Computed values

C6H16ClIN2Zn (No. 15), at p = 3 GPa
functional: LDA+U
calculated band gap: 4.66 eV

Zr3Ti3CN2 (P31m)
functional: PBEsol
density of states within about 0.2 eV of the Fermi level: 1.050 states/eV per atom
spin polarisation near the Fermi level: 4.68 %
largest spin moment on one atom: 0.056 μB

Pd10AlGaAs2 (No. 139)
functional: r²SCAN
density: 10.12 g/cm³
mean distance to the nearest neighbour: 2.571 Å
lattice constant a: 5.594 Å
lattice constant c: 13.75 Å
mean distance from the Pd site to its first shell of neighbours: 2.752 Å

Lu2Si2Se7 (C2/m)
functional: r²SCAN
density: 5.250 g/cm³
mean distance to the nearest neighbour: 2.355 Å
lattice constant a: 9.054 Å
lattice constant b: 11.17 Å
lattice constant c: 6.141 Å
β of the conventional cell: 102.3 °

ScGaF6 (No. 148)
functional: r²SCAN
density: 3.581 g/cm³
lattice constant c: 13.63 Å
mean distance from the Sc site to its 6 nearest neighbours: 2.024 Å

Hf2Sn2S7Se (P3m1)
functional: rVV10
hole mass (harmonic mean over directions): 0.519 m_e
shear modulus (Hill average): 22.40 GPa
Young's modulus (Hill average): 56.03 GPa
elastic constant C11: 124.6 GPa
elastic constant C12: 29.50 GPa

Al3GaBP5 (No. 8), under uniaxial strain of +2% in the [001] direction, other dimensions fixed
functional: HSE06
calculated smallest direct gap: 1.881 eV
energy relative to the unstrained cell: 3.708 meV/atom
uniaxial stress, positive in tension: 3.244 GPa

hexagonal GaP, at p = 4 GPa
functional: LDA
calculated smallest direct gap: 1.392 eV
measured: GaP (P63mc): band gap = 2.19 eV (nanostructure, film, 10 K, photoluminescence excitation)

CO2 (No. 64)
functional: r²SCAN+rVV10
density: 1.808 g/cm³
mean distance to the nearest neighbour: 1.161 Å
shortest distance from C to its first shell of neighbours: 1.161 Å
longest distance from C to its first shell of neighbours: 1.161 Å
measured: CO2 (solid, Pa-3): density = 1.627 g/cm³ (143 K)

Pt16BiSb (No. 12)
functional: WC
density of states within about 0.4 eV of the Fermi level: 0.992 states/eV per atom

InGaAlSb3 (No. 156)
functional: r²SCAN
formation energy: -0.22 eV/atom

C5H5BrIN (No. 11)
functional: HSE06+D3
density: 2.444 g/cm³
mean distance to the nearest neighbour: 1.259 Å
lattice constant a: 6.952 Å
lattice constant b: 6.781 Å
lattice constant c: 8.438 Å
β of the conventional cell: 102.4 °

RuFeCo4 (No. 47)
functional: PBEsol+DMFT
largest lasting moment of a d shell in the paramagnet: 1.394 μB
largest instantaneous moment of a d shell: 2.234 μB
mass enhancement of the quasiparticles: 2.087

C3H3IO2 (Cmce)
functional: vdW-DF-cx
calculated band gap: 2.67 eV

Mg2Zn3S2Se3 (No. 44), (010) plane strained biaxially by +2%, remaining dimensions unchanged
functional: DD-r²SCANH+SOC
calculated band gap: 3.34 eV

C5As4 (No. 161), at p = 4 GPa
functional: r²SCAN+rVV10
density: 5.115 g/cm³
mean distance to the nearest neighbour: 1.661 Å
shortest distance from As to its first shell of neighbours: 1.800 Å
longest distance from As to its first shell of neighbours: 1.867 Å
change in volume: -41.41 %